Formula, Space group, Functional, Result, observed
trigonal BaIr2P2, P3_121, r²SCAN, volume 19.6 A^3/atom, BaIr2P2 (I4/mmm): volume 19.58 Å³/atom (diffraction)
tetragonal K2Zn2O(SO4)2, I4, HSE, calculated Eg (direct) 3.98 eV, -
SrHfZrSnO6, R3, HSE, calculated Eg (direct) 4.44 eV, -
tetragonal BaSi3, I4/mmm, r²SCAN, net magnetic moment μ 0.00 μB/atom, -
monoclinic ZrBrCl, Pm, Boltzmann equation in r²SCAN+rVV10, average lattice thermal conductivity at 300 K from the Boltzmann transport equation with r2SCAN 13.81 W/mK, -
tetragonal Tl4HgTe3, I4/mcm, HSE06 with spin-orbit coupling, "SOC-included electronic gap at the HSE06 level 0.00 eV; E_inv (HSE06, negative for inverted bands) -0.76 eV; HSE06 topologically non-trivial gap 0.00 eV", -
orthorhombic Rb3TaO4, Cmc2_1, r²SCAN+rVV10, density 4.73 g/cc; energy relative to competing phases 14 meV per atom; cohesive energy Ec 5.21 eV/atom, -
LaThPt2Si2, P-6m2, PBEsol with the coupling to phonons, Sommerfeld constant γ 22.09 mJ/(mol K²), -